First-principles data

| Formula | Space group | Case | experiment | Functional | Remark | Result |
|---|---|---|---|---|---|---|
| monoclinic AlHgInO2Se2 | C2 | - | - | PBE | - | lowest optical phonon frequency at Γ (imaginary shown as negative) -37.25 cm^-1 |
| Ni8CAs | P4/mmm | - | - | PBEsol | - | near-Fermi-level density of states (DOS, window half-width ≈ 0.2 eV) 1.415 states/eV per atom; spin polarization ratio near the Fermi energy -42.25 %; max. atomic spin moment m_s 0.715 μ_B |
| NiCu4 | C2/m | - | - | PET-OMAD-S (machine-learned potential) | - | mean atomic volume 11.1 Å^3/atom |
| rhombohedral Al2GaO6Sc | R3 | R3 configuration, 75% heteroatomic pairs | - | PBEsol | - | mean atomic volume 9.6 Å^3/atom |
| cubic zinc rhodium oxide | Fd-3m | - | volume 11.12 Å³/atom (diffraction) | revPBE | - | mean atomic volume 11.7 Å^3/atom |
| trigonal Al2NP | P3m1 | - | - | MACE-MPA-0 (machine-learned potential) | without LO-TO splitting | highest-frequency Γ mode without LO–TO splitting 642 cm^-1 |
| LiVO3 | R-3 | - | - | vdW-DF-cx | - | mean atomic volume 9.8 Å^3/atom |
| orthorhombic BaO6SrZr2 | Amm2 | +2.4% uniaxial deformation along [001], cell otherwise fixed | - | rigid-ion Morse (force field) | doubtful | energy relative to the unstrained structure 7.726 meV/atom; σ (uniaxial, tension positive) 6.897 GPa |